DFT results

formula, symmetry, case, theory, volume [Å³ per atom], experimental value
Zr2Te3, R-3, +0.5% uniaxial deformation along [0001], MACE-MPA-0 (machine-learned potential), 28.7, -
MnFe2Pt2Ni7, Pmm2, -, DFT-PBE, 12.1, -
Sc2GaAlO6, P-6m2, -3.6% biaxial strain in the (11-20) plane, SevenNet-0 (machine-learned potential), 10.6, -
ZrTiH2, Pmm2, -, PET-OMat-S (machine-learned potential), 11.6, -
FeAs2CrP6, C2/c, -, DFT-PBE, 16.2, -
InGaP2, P3m1, "P3m1 ordering, 12% unlike pairs", DFT (LDA), 22.1, -
cassiterite (stannic oxide), -, -3% uniaxial deformation along [001], DFT-PBEsol, 12.1, unstrained SnO2 (P42/mnm): volume = 11.91 Å³/atom (diffraction)
In2PAs, P-4m2, under an applied pressure of 1 GPa, SevenNet-l3i5 (machine-learned potential), 27.5, -
CdZnBi4, F222, -, vdW-DF-cx, 32.4, -
MgSiSb2, R-3m, -, DFT-PBEsol, 23.5, -
TaRh2CuAl8, Cmmm, -, DFT-PBE, 18.1, -
Mo3SnS5Se3, P3m1, -, optB88-vdW, 20.8, -